[GGA-PBE] AuAgIn2 in Pmma, no. 51 (remark: doubtful: it includes the strain energy of another functional's geometry): formation energy per atom = -0.1 eV per atom
[GGA-PBEsol] RbLiSe2 in P63/mmc: calculated VBM–CBM gap = 0.9 eV
[r2SCAN meta-GGA] Ta2CN in P-6m2, no. 187, 1 + 1 superlattice: electronic density of states near the Fermi level (within about 0.4 eV) = 0.496 states/eV per atom
[DFT-LDA] B2AsSb in R3m, no. 160: m_e* = 0.30 m0
[PET-OMat-S (machine-learned potential)] CuRuRhNiAl4 in Pm, no. 6, 2 + 2 superlattice: Hill shear modulus = 73.39 GPa, Hill Young's modulus E_H = 191.3 GPa, Hill-averaged Poisson ratio = 0.303, polycrystalline longitudinal sound velocity = 6.152 km s⁻¹, S-wave velocity of the polycrystalline material = 3.270 km s⁻¹, elastic-constant Debye temperature T_D = 461.1 K
[GGA-PBE] Al3SbAs2 in P3m1, no. 156: hole effective mass m_h* harmonically averaged over directions = 0.217 m0
[HSE06 hybrid DFT] MoSeTe, 2D slab, two layers, turned 180°, Te over a hollow (remark: doubtful): CBM depth below vacuum = 4.7 eV
[GGA-PBEsol] In6PNAs4 in Pmm2, no. 25, 2 + 2 superlattice: ρ_calc = 5.681 g/cc, mean NN distance = 2.449 Å, lattice parameter a = 4.156 Å, lattice constant b = 12.52 Å, c lattice constant = 11.61 Å, average distance from N to its 4 nearest neighbors = 2.257 Å
[PET-OMat-S+D3(BJ) (machine-learned potential)] marcasite-type FeSe2 in Pnnm: average volume per atom = 16 Å³/atom; vs lab value: volume = 16.51 Å³/atom (148 K, diffraction)
[PET-MAD-S 1.6 (machine-learned potential)] Cd4BiAsCl2 in P3m1, 1 + 1 superlattice: C44 = 7.32 GPa
[GGA-PBEsol] Li2ZnO2 in P-3m1: average volume per atom = 9 Å³/atom
[PBE+D4] ordered In0.5Ga0.5Te, 2D slab (remark: doubtful): ionization potential = 5.3 eV